Simulation summary

- Ge2SiN4 in P21/m, +2% biaxial strain in the (001) plane: DFT (LDA) volume per atom 12 A^3/atom
- Ta₂NbC₃ in P6̄m2, uniaxially strained by -1% along [0001]: PET-MAD-S 1.6 (machine-learned potential) volume per atom 13 A^3/atom
- mercurous chloride (HgCl) in I4/mmm: PET-OMAD-S+D3(BJ) (machine-learned potential) volume per atom 25 A^3/atom [measured: volume = 27.35 Å³/atom (diffraction)]
- alpha-quartz silica, (0001)-plane biaxial strain: -2%: DFT-PBE volume per atom 13 A^3/atom [measured: unstrained SiO2 (P3221): volume = 12.57 Å³/atom (diffraction)]
- Y₂Pt₂SiTe in R3m: DFT-PBEsol volume per atom 22 A^3/atom
- VCd₂Ge in P4/mmm: DFT-PBE volume per atom 19 A^3/atom
- TaWS₂Se₂ in P6̄m2, (0001)-plane biaxial strain: -1.5%: optB88-vdW volume per atom 20 A^3/atom
- ordered Cd₀.₇₅Hg₀.₂₅S₀.₂₅Te₀.₇₅ in Ima2: MACE-MPA-0 (machine-learned potential) volume per atom 34 A^3/atom
- LaScS₃ in R3m, P = 4.5 GPa: DFT-PBE volume per atom 23 A^3/atom
- WS3 in P4/nmm: DFT-r2SCAN volume per atom 30 A^3/atom
- ordered MgSn₀.₅Si₀.₅O₃ in R3: SevenNet-0 (machine-learned potential) volume per atom 10 A^3/atom
- β-dimolybdenum nitride, (001)-plane biaxial strain: +3.6%: PET-OMAD-S (machine-learned potential) volume per atom 12 A^3/atom [measured: unstrained Mo2N (I41/amd): volume = 11.76 Å³/atom (diffraction)]